A15 Nb3Rh (+0.75% biaxial strain in the (001) plane) was studied in r²SCAN, where its atomic volume equals 17.2 Å³ per atom. As measured, unstrained Nb3Rh (Pm-3n) has a volume of 16.73 Å³/atom (diffraction).
fluorite-type PtAl2 (Fm-3m, No. 225) was studied in rVV10+SOC, where its atomic volume equals 17.8 Å³ per atom. In experiments on it, the volume is 17.20 Å³/atom (diffraction).
In2O3 (P31c) was studied in GGA-PBEsol, where its atomic volume equals 13.4 Å³ per atom. When In2O3 (R-3c) is measured, the volume is 12.61 Å³/atom (diffraction).
CuAg3In intermetallic (Cm, No. 8) was studied in r2SCAN+D4, where its atomic volume equals 16.8 Å³ per atom.
Sr2Ni2Si5Ge (Amm2, No. 38) was studied in HSE, where its atomic volume equals 17.2 Å³ per atom.
CaY2Pt3 intermetallic (P4/mmm, No. 123) was studied in PET-MAD-S 1.6 (machine-learned potential), where its atomic volume equals 21.3 Å³ per atom.
Within MACE-MPA-0 (machine-learned potential), zincblende LiF is found to have an atomic volume of 10.9 Å³ per atom. Experiment gives LiF (Fm-3m) a volume of 8.17 Å³/atom (diffraction).
AlSBr (C2/m, No. 12) was studied in BEEF-vdW, where its atomic volume equals 30.1 Å³ per atom.
Within GGA-PBEsol, Mn3Co4Sn intermetallic (I4/mmm, No. 139) is found to have an atomic volume of 12.0 Å³ per atom.
Within PET-MAD-S 1.6 (machine-learned potential), Na2Li2Ca4SbAsP2 (Pm, No. 6) is found to have an atomic volume of 26.4 Å³ per atom.
MgHfCuIn (Imm2) was studied in PET-MAD-S 1.6 (machine-learned potential), where its atomic volume equals 18.6 Å³ per atom.
Within HSE, MgHgIrCu3 intermetallic (R3m, No. 160) is found to have an atomic volume of 15.1 Å³ per atom.
the potassium aluminum fluoride K2AlF6 (P-3m1, No. 164) was studied in SevenNet-l3i5 (machine-learned potential), where its atomic volume equals 14.5 Å³ per atom.
Within DFT-LDA, the strontium magnesium copper silicide SrMgCuSi2 (I-4m2, No. 119) is found to have an atomic volume of 18.6 Å³ per atom.
Sr2Ag intermetallic (Pnnm, No. 58) was studied in HSE, where its atomic volume equals 45.0 Å³ per atom.
B2NAs (P-4m2, No. 115) was studied in optPBE-vdW, where its atomic volume equals 9.8 Å³ per atom.
PbAg2Se2 (P-3m1) was studied in GGA-PBEsol, where its atomic volume equals 23.6 Å³ per atom.
Within r²SCAN, Cs3KLi2P2 (Pm) is found to have an atomic volume of 33.8 Å³ per atom.
Pb2Cd2S3Te (Pm, No. 6) (+4.5% uniaxial strain along [010]) was studied in HSE, where its atomic volume equals 31.1 Å³ per atom.
SiHF3 (Cmc21) (at 4.5 GPa) was studied in HSE06+D3, where its atomic volume equals 11.2 Å³ per atom.
Within r²SCAN, Hf2Nb2CN3 (Pmmm, No. 47) is found to have an atomic volume of 11.3 Å³ per atom.
Within PET-MAD-S 1.6 (machine-learned potential), Mg5ZnS2Te4 (P3m1) is found to have an atomic volume of 28.9 Å³ per atom.
Within GGA-PBEsol, the mercury phosphide HgP2 (Pna2_1, No. 33) is found to have an atomic volume of 22.6 Å³ per atom.
SnPtS2Se2 (C2/m, No. 12) was studied in r2SCAN+D3(BJ), where its atomic volume equals 23.2 Å³ per atom.
Within HISS, the cadmium rhodium fluoride CdRhF6 (R-3, No. 148) is found to have an atomic volume of 14.9 Å³ per atom.
ScTiCu4GeAl (P4/mmm, No. 123) was studied in rMS-RPBEl, where its atomic volume equals 14.1 Å³ per atom.
the scandium silicide ScSi (Pnma, No. 62) was studied in MACE-MPA-0 (machine-learned potential), where its atomic volume equals 18.0 Å³ per atom.
Within HISS, Al3GaP2As2 (Amm2, No. 38) is found to have an atomic volume of 21.4 Å³ per atom.
δ-Pd2Al3 (P-3m1, No. 164) (at 4.5 GPa) was studied in GGA-PBEsol, where its atomic volume equals 15.3 Å³ per atom.
Within r²SCAN, TiIrRhIn intermetallic (I-4m2, No. 119) (+1% biaxial strain in the (001) plane) is found to have an atomic volume of 15.7 Å³ per atom.
Within optB86b-vdW, WRh3 intermetallic (P6_3/mmc, No. 194) is found to have an atomic volume of 14.1 Å³ per atom. Experiment gives it a volume of 14.00 Å³/atom (diffraction).
Within GGA-PBEsol, the cesium tin lead antimonide Cs4SnPbSb4 (I222, No. 23) is found to have an atomic volume of 46.5 Å³ per atom.